Ba3SrAu2O (C2/m, No. 12) was studied in DFT-PBEsol, where its computed band gap equals 0.00 eV. NiAg2Al3 (P3m1, No. 156) was studied in DFT-PBEsol, where its computed band gap equals 0.00 eV. Sb2As2Se3Te3 (R3m, No. 160) was studied in rev-vdW-DF2, where its computed band gap equals 0.26 eV. SrPd2GaAl (I-4m2) was studied in DFT-HSE06, where its computed band gap equals 0.00 eV. Within HSE06+D3(BJ), Ti2F3Br3 (Amm2) is found to have a computed band gap of 1.35 eV. Within DFT-PBEsol, Li2HgSiSe3Te (Cm, No. 8) is found to have a computed band gap of 0.88 eV. Ca5PdAg4 (P4/mmm, No. 123) (-0.5% uniaxial strain along [100]) was studied in DFT-PBEsol, where its computed band gap equals 0.00 eV. Within DD-RSH-CAM, C4H8N2O4 (C2/m, No. 12) (+1.2% shear strain between [100] and [010]) is found to have a computed band gap of 7.12 eV. Within BLYP, Cr4AlN3 (P6_3/mmc, No. 194) is found to have a computed band gap of 0.00 eV. Hf4SnS7Se3 (P3m1, No. 156) (+0.8% uniaxial strain along [11-20]) was studied in vdW-DF3-opt1, where its computed band gap equals 0.44 eV. Within B1WC, CsScMnI6 (P312, No. 149) (+3% biaxial strain in the (0001) plane) is found to have a computed band gap of 3.07 eV. PbHg2ZnSe4 (Pm, No. 6) was studied in TASK, where its computed band gap equals 0.24 eV. Within M06-SX, C6H10INO2 (P-1, No. 2) is found to have a computed band gap of 5.46 eV. Ba3GeO (Pnma, No. 62) was studied in evGW0@PBEsol, where its computed band gap equals 0.43 eV. Measurements on it find a band gap of 0.58 eV (orthorhombic inverse perovskite, ceramic, 300 K, diffuse reflectance). Ti3NbMo4 (P4/mmm, No. 123) was studied in DFT-r2SCAN, where its computed band gap equals 0.00 eV. Within SCAN+rVV10, CaIrO3-type MgSiO3 (-3% biaxial strain in the (001) plane) is found to have a computed band gap of 6.53 eV. Experimentally, unstrained MgSiO3 (enstatite, Pbca) has a band gap of 8.8 eV (300 K, normal-incidence specular reflectance). Rb2TlBr3 (Immm, No. 71) was studied in DFT-PBEsol, where its computed band gap equals 3.58 eV. Within AM05, PbMnWO6 (P312, No. 149) (spins up-down-up-down) is found to have a computed band gap of 1.24 eV. Within optB88-vdW, Pd3Cu2AgIn2 (R3m) is found to have a computed band gap of 0.00 eV. Ta2W2Ir (I4/mmm, No. 139) was studied in r2SCAN+rVV10, where its computed band gap equals 0.00 eV. U2PN2 (I4/mmm) was studied in DFT-HSE06, where its computed band gap equals 0.00 eV. SrZrN2 (R-3m, No. 166) was studied in WC, where its computed band gap equals 0.22 eV. Within r2SCAN0, Hf3PtSe8 (P-1, No. 2) (C2/m order) is found to have a computed band gap of 1.49 eV. Mg3NbIr4 (Cmmm, No. 65) was studied in DFT-HSE06, where its computed band gap equals 0.00 eV. Ag2CdGeS4 (Pmn21) was studied in PBE0, where its computed band gap equals 2.47 eV. Measurements on Ag2CdGeS4 (Pna21) find a band gap of 2.32 eV (UV/vis/NIR diffuse reflectance). Within HISS, Sr2Pd3CuBi4 (P-4m2, No. 115) (-2.4% uniaxial strain along [100]) is found to have a computed band gap of 0.00 eV. ZnGeO3 (Amm2) was studied in DFT-HSE06, where its computed band gap equals 3.37 eV. Within DFT-HSE06, Sc3SnN2 (P63/mmc) is found to have a computed band gap of 0.00 eV. Within PBEsol+DMFT, Pd2NiSi4 (C2/m, No. 12) is found to have a computed band gap of 0.00 eV. Within rev-vdW-DF2, BiNS2F6 (Cmmm) (+1.5% shear strain between [100] and [010]) is found to have a computed band gap of 1.38 eV. MgZn7Te8 (I-42m, No. 121) was studied in mBJ, where its computed band gap equals 2.49 eV. Within DFT-r2SCAN, alpha-cristobalite GeO2 is found to have a computed band gap of 4.07 eV. In the lab, GeO2 (rutile, P42/mnm) shows a band gap of 4.68 eV (10 K, optical absorption).